DFT results

## trigonal Ge3 Sn1 (#156), Ge_i^0, 36-atom cell, Sn-rich
revTPSS results
remark: doubtful: it includes the strain energy of another functional's geometry
ΔEf: 0.28 eV

## triclinic Ge5 Si9 (#1)
DFT-HSE06 results
theoretical widest gap in the density of states around EF: 1.135 eV
theoretical electronic gap between occupied and empty levels: 1.135 eV

## monoclinic Br2 Cd1 Cl2 Mg1 (#8), 2D sheet, 2 layers
RPBE+D3 results
remark: doubtful
conduction band minimum below the vacuum level: 3.51 eV

## monoclinic S1 Se2 Te2 Zn5 (#8)
DFT-PBE results
lattice constant a: 13.72 Å
b: 4.150 Å
cell length c: 10.15 Å
mass per unit volume: 5.110 g cm⁻³
⟨dNN⟩: 2.475 Å
lattice parameter β (conventional cell): 119.7 degrees

## trigonal Mo1 Nb1 S2 Se2 (#156), Mo_Nb^0, 24-atom cell
PBE+D3(BJ) results
remark: doubtful
DOS near EF (about ±0.4 eV): 0.323 states/eV per atom

## (110)-oriented tetragonal Co1 Fe2 Ni1 surface (#123), 4.1 Å film
DFT-PBE results
DOS near EF (about ±0.2 eV): 0.752 states/eV per atom
spin polarisation near the Fermi level: -61.63 %
maximum site-projected spin moment: 2.928 μ_B

## cubic Al3 F12 Y1 (#229)
DFT-PBEsol results
formation enthalpy: -3.66 eV per atom

## monoclinic ZrO2 (#14), v_O^0 (4-fold site), 24-atom cell
HSE06@PBE results
theoretical widest gap in the density of states around EF: 3.197 eV
theoretical electronic gap between occupied and empty levels: 1.949 eV
observed: undoped ZrO2 (P21/c): band gap 5.5 eV

## CuPt-ordered InGaP2 (R3m)
DFT-PBEsol results
lattice constant a: 3.998 Å
cell length c: 19.68 Å

## (11-20)-oriented trigonal Cd1 Mg1 Te2 surface (#156), 6.9 Å film
HSE06@PBE results
theoretical minimum direct energy gap: 2.863 eV

## Pt1 S4 Se2 Sn2, Sb_Se in a sheet, 1 in 6
SevenNet-l3i5 (machine-learned potential) results
substitution energy: 0.25 eV

## orthorhombic Cu2GeSe3 (Imm2)
PET-MAD-S 1.6 (machine-learned potential) results
atomic volume: 21.6 Å³/atom
observed: Cu2GeSe3 (Cc): volume 21.48 Å³/atom (293 K, diffraction)

## orthorhombic Cl2 N2 Ti1 Zr1 (#25), 2D sheet, 1 layer
DFT-PBE results
remark: doubtful
IP: 6.38 eV

## RbMgBO3 (P63/mmc), Si substituting for B, 1 in 6
DFT-r2SCAN results
net spin magnetisation per cell: 1 μ_B
maximum site-projected spin moment: 0.236 μ_B

## (10-10)-oriented rhombohedral Mg1 O2 Zn1 surface (#166), 3.5 Å film
HSE06@PBE results
theoretical E_gap: 2.96 eV
observed: Mg0.5Zn0.5O (alloy): band gap 4.5 eV (film)

## (100)-oriented orthorhombic Ge2 Ni1 Zr1 surface (#31), 5.9 Å film
DFT-PBE results
vacuum work function: 4.15 eV

## triclinic Hg3 S4 Se2 Zn3 (#1)
r²SCAN+D3(BJ)-ATM results
theoretical E_gap: 0.64 eV

## (11-20)-oriented rhombohedral C1 Si3 surface (#160), 8.3 Å film
WC results
DOS near EF (about ±0.2 eV): 0.289 states/eV per atom

## (001)-oriented MoSi2-type FeAl2 surface, 12.7 Å film
DFT-PBEsol results
remark: doubtful
vacuum work function: 2.92 eV

## tetragonal As1 In3 P2 (#119)
DFT-PBEsol results
lattice constant a: 4.204 Å
cell length c: 17.86 Å

## trigonal Mo1 Se2 Te2 W1 (#156), Se_Te^0 (next to 3 Mo), 24-atom cell
rev-vdW-DF2 results
mean outward relaxation of the nearest neighbours around the defect: -0.036 Å
largest atomic shift in the host crystal: 0.037 Å

## (11-20)-oriented rhombohedral Cd1 F4 Sr1 surface (#166), 5.9 Å film
HSE06@PBE results
theoretical minimum direct energy gap: 6.235 eV

## rhombohedral Ga1 In1 N2 (#160), Sn_In, 1 in 7
PET-OMAD-S (machine-learned potential) results
substitution energy: -0.14 eV

## orthorhombic Nb1 O4 Ta1 (#47)
DFT (LDA) results
formation enthalpy: -3.11 eV per atom

## monoclinic Ga1 In1 Sb2 (#8), Zn_Ga (6-fold site), 1 in 8
DFT (LDA) results
DOS near EF (about ±0.4 eV): 0.402 states/eV per atom

## (110)-oriented zinc blende InSb surface (#216), 13.9 Å film
DFT (LDA) results
theoretical minimum direct energy gap: 0.436 eV
observed: bulk InSb (sphalerite, F-43m): band gap 0.18 eV (at Γ)

## CoCuAl2 (P4/mmm)
PW91 results
total magnetic moment per atom: 0.09 μ_B/atom

## W2S3Se (P2/m), sheet, 4 layers
PBE0@PBE results
conduction band minimum below the vacuum level: 3.19 eV

## orthorhombic Pt1 Si2 Ti1 (#31)
DFT-PBE results
lattice constant a: 3.566 Å
b: 5.517 Å
cell length c: 6.308 Å
mass per unit volume: 8.007 g cm⁻³
⟨dNN⟩: 2.528 Å
shortest interatomic distance d_min: 2.510 Å

## Hf1 S3 Se5 V2 Zr1, 2D sheet
PET-OMat-S (machine-learned potential) results
formation enthalpy: -1.06 eV per atom

## L10 CuNi
DFT-r2SCAN results
compression modulus: 198 GPa

## SnSSe (P3m1), neutral S vacancy (site 2 of 2), 24-atom cell, from the pure elements
revPBE+D3(BJ) results
remark: doubtful: it includes the strain energy of another functional's geometry
ΔEf: 1.98 eV